When nickel metavanadate in No. 12 is calculated with r²SCAN+U, the average volume per atom is 11.0 Å³/atom. When NiV2O6 (P-1) is measured, the volume is 10.88 Å³/atom (diffraction).
When kesterite AgCuZnSnSe4 is calculated with HSE06, the average volume per atom is 25.0 Å³/atom.